| formula | symmetry | system | experiment | method | remark | result |
|---|---|---|---|---|---|---|
| VMnInBr6 | P312, #149 | - | - | mBEEF | - | E_form -1.1 eV per atom |
| InGa3As2Bi2 | Pmm2 | - | - | PET-OMat-S (machine-learned potential) | - | shear modulus (VRH average) 22.46 GPa; modulus of elasticity (Hill average) 57.03 GPa; Poisson's ratio νH in the Hill approximation 0.270; polycrystalline longitudinal sound velocity 3.399 km s⁻¹; polycrystalline transverse sound velocity 1.909 km s⁻¹; Debye temperature (elastic) 203.4 K |
| CrSrO2 | P4/mmm, #123 | - | - | PBEsol | not the ground state | B0 120 GPa |
| AlCdCuSe3 | Cm, #8 | - | - | SevenNet-l3i5 (machine-learned potential) | - | B0 56 GPa |
| PbCd8 | I4/mmm, #139 | - | - | r2SCAN+SOC | doubtful | average DOS within approximately ±0.2 eV of the Fermi level 0.292 states/eV per atom |
| Bi2AuAgSr2 | P-4m2, #115 | -2% [100] uniaxial strain | - | PBEsol | - | computed band gap 0.0 eV |
| AlAg2Ti | Fm-3m, #225 | with the lattice vectors of TiCu2Al | - | SOGGA | - | average DOS within approximately ±0.2 eV of the Fermi level 0.518 states/eV per atom; Fermi velocity averaged over the Fermi surface 4.540 10⁵ m/s; shear modulus (VRH average) 66.01 GPa; modulus of elasticity (Hill average) 184.7 GPa; elastic modulus C11 320.9 GPa; elastic modulus C12 295.3 GPa |
| Au2Mg2SrSi2 | R-3m, #166 | - | - | r²SCAN | - | calculated density 6.733 g cm⁻³; ⟨dNN⟩ 2.737 Å; a 4.390 Å; c-axis length 25.99 Å; Si-site bond length averaged over the 10 nearest neighbours 2.916 Å |
| Fe3Pt2Pd3 | R-3m, #166 | - | - | r²SCAN | not the ground state | calculated density 12.71 g cm⁻³; ⟨dNN⟩ 2.546 Å; a 4.330 Å; c-axis length 21.18 Å; average distance from the Pd site to its first coordination shell 2.806 Å |
| NiPbF6 | R-3 | - | - | optB88-vdW | - | computed band gap 0.0 eV |
| thortveitite-type In2Ge2O7 | C2/m | +4.5% shear strain between [001] and [010] | - | r²SCAN | - | harmonic mean of the directional hole effective masses 1.320 m₀; strain-induced change in total energy 5.542 meV per atom; shear stress component 3.019 GPa |
| RhAuO2 | R-3m, #166 | sheared by +3.6% between the [1-100] and [0001] axes | - | HSE06 | - | median optical transition energy 5.434 eV; strain-induced change in total energy 1.799 meV per atom; shear stress component 1.270 GPa |
| Pd2TeSeO6 | Cm, #8 | +2% [010] uniaxial strain | - | QSGW | - | computed lowest direct band-gap energy E_dir 3.488 eV |
| Mg4ZnS5 | R-3m | - | - | MN15 | - | computed lowest direct band-gap energy E_dir 5.301 eV; median optical transition energy 9.662 eV |
| ordered SnSe0.75Te0.25 | - | atomically thin sheet | - | LDA | doubtful | harmonic mean of the directional hole effective masses 0.067 m₀ |
| C18H12P4 | P-1, #2 | under 3 GPa | - | HSE06+D3 | - | computed lowest direct band-gap energy E_dir 0.766 eV |
| C8H16N2O8S2 | P-1, #2 | - | - | HSE06+D3 | doubtful | harmonic mean of the directional hole effective masses 7.700 m₀ |
| V3SnS5Te3 | P3m1, #156 | - | - | r2SCAN+D3(BJ) | - | total magnetic moment per atom 0.3 Bohr magnetons per atom |
| BiTi2Sc2Sb | Cmcm, #63 | - | - | SG4 | - | volume per atom 21 A^3/atom |
| ordered AlAs0.875Sb0.125 | I-42m, #121 | - | - | PBEsol | - | harmonic mean of the directional hole effective masses 0.240 m₀ |
| YbLiTe2 | R-3m, #166 | - | - | r²SCAN | - | volume per atom 28 A^3/atom |
| NbTaVN3 | P3m1, #156 | - | - | r²SCAN | - | average DOS within approximately ±0.2 eV of the Fermi level 0.578 states/eV per atom |
| SrAuGe3 | I4mm | - | - | BEEF-vdW | - | volume per atom 23 A^3/atom |
| Sr2Ni2Al | Immm | - | - | MACE-MPA-0 (machine-learned potential) | - | E_form -0.2 eV per atom |
| SrBaSbCl | R3m, #160 | - | - | PBEsol+D3(BJ) | - | E_form -1.7 eV per atom |
| Au5ZnP | P4/mmm, #123 | - | - | OFR2 | - | E_form 0.0 eV per atom |
| AuCaSb | P63mc, #186 | - | AuCaSb (P63/mmc): volume = 23.85 Å³/atom (diffraction) | r²SCAN | - | volume per atom 25 A^3/atom |
| BaSrMnSbO6 | F-43m | - | - | PBEsol | - | E_form -2.2 eV per atom |
| BiVO3 | R3c | - | - | LAK | - | total magnetic moment per atom 0.4 Bohr magnetons per atom |
| Sn2Ba4Sb5 | P2/m, #10 | - | - | AM05 | - | average DOS within approximately ±0.4 eV of the Fermi level 0.440 states/eV per atom |
| Ni12PtFeCo4 | P-1, #2 | -1% [100] uniaxial strain | - | EAM (force field) | - | strain-induced change in total energy 0.696 meV per atom; σ (uniaxial, tension positive) -2.011 GPa |
| ZrTaSTe3 | P3m1 | -3% biaxial strain in the (0001) plane | - | SCAN+rVV10 | doubtful | strain-induced change in total energy 14.71 meV per atom |